| Crystal | Symmetry | System | Functional | Remark | Volume [Å^3/atom] | measured |
|---|---|---|---|---|---|---|
| Ti5NbC2As2 | Amm2 | - | DFT (r2SCAN) | - | 13.9 | - |
| SrZnSSe | R3m | - | MACE-MPA-0 (machine-learned potential) | - | 23.4 | - |
| LaAlF6 | Fm-3m | +2% uniaxial strain along [110] | AM05 | - | 18.0 | - |
| Y2S2Te | P-3m1 | - | PET-OMat-S (machine-learned potential) | - | 26.7 | - |
| BaRuO4 | I4_1/amd | - | DFT (r2SCAN) | - | 18.9 | - |
| MoRu2Al6 | Fmmm | - | MS0 | - | 14.3 | - |
| ZrSn2S2Se4 | Cm | external pressure of 4 GPa | HSE06+D3 | - | 22.8 | - |
| Co2PtAl3 | P4/mmm | - | TPSS | - | 12.4 | - |
| Hf2Nb3AlN6 | Amm2 | - | DFT (r2SCAN) | - | 10.7 | - |
| Cd2Mg3Te5 | I-4m2 | - | DFT-PBEsol | - | 33.7 | - |
| B2 CuTi | Pm-3m | - | EAM (force field) | - | 14.7 | CuTi (P4/mmm): volume = 14.08 Å³/atom (diffraction) |
| Ag2UO4 | I4/mmm | - | rVV10+U | - | 16.0 | - |
| Ba3Ga2O6 | I4/mmm | external pressure of 10 GPa | SevenNet-l3i5+D3(BJ) (machine-learned potential) | - | 14.5 | - |
| Ba2UMnS6 | Fm-3m | +1% [110] uniaxial strain | DFT (r2SCAN) | - | 25.1 | - |
| MgCuNiIn | F-43m | - | DFT (r2SCAN) | - | 14.9 | - |
| orthorhombic KAlO2 | - | ε_biax = -1.6% in the (001) plane | DFT (LDA) | - | 13.3 | unstrained KAlO2 (Pbca): volume = 14.35 Å³/atom (300 K, diffraction) |
| CoAu2Ni3Si6 | P4mm | - | DFT (r2SCAN) | - | 13.0 | - |
| Sc4AuCu2Zn | R-3m | - | hybrid DFT (HSE06) | - | 18.4 | - |
| Bi2S2Te | Immm | - | DFT-PBEsol | - | 31.8 | - |
| BeZn4Te5 | I-4 | - | DFT (r2SCAN) | - | 27.3 | - |
| VCu6In | P4/mmm | - | MACE-MPA-0 (machine-learned potential) | not the ground state | 13.5 | - |
| Pb3LaSe4 | Cmmm | - | MACE-MPA-0 (machine-learned potential) | doubtful: it relaxed to a cell whose proportions differ from the given one's by over 8% | 30.5 | - |
| Ni2TlSe2 | I4/mmm | - | DFT (r2SCAN) | - | 20.1 | volume = 20.28 Å³/atom (diffraction) |
| IrGe4 | P3121 | -3% biaxial strain in the (0001) plane | DFT-PBEsol | - | 16.6 | - |
| Sn6Si3C | R3m | - | PET-MAD-S 1.6 (machine-learned potential) | - | 26.5 | - |
| Sr2LuIn3O8 | R-3m | - | r2SCAN+rVV10 | - | 15.2 | - |
| Nb | Im-3m | - | rev-vdW-DF2 | - | 17.9 | volume = 18.56 Å³/atom (diffraction) |
| AgCu2AsSe4 | P-42m | - | MS-B86bl | doubtful: it relaxed to a cell whose proportions differ from the given one's by over 8% | 21.8 | - |
| Ti3S2Se2Te2 | P3m1 | - | rev-vdW-DF2 | - | 22.9 | - |
| C7H10N2O2 | P-1 | external pressure of 6 GPa | r2SCAN+rVV10 | - | 6.7 | C7H10N2O2 (P-1) at ambient pressure: volume = 9.08 Å³/atom (diffraction) |
| SbAlAs2 | P3m1 | - | rSCAN | - | 29.2 | - |
| YCoZn4 | F-43m | at 10 GPa | DFT (r2SCAN) | - | 14.1 | - |